First-principles data

beta-Li3Sb, -1.5% uniaxial strain along [111] | PBE | computed smallest direct gap 2.320 eV; vs expt.: Li3Sb (Fm-3m): smallest direct gap 3.1 eV (film, optical)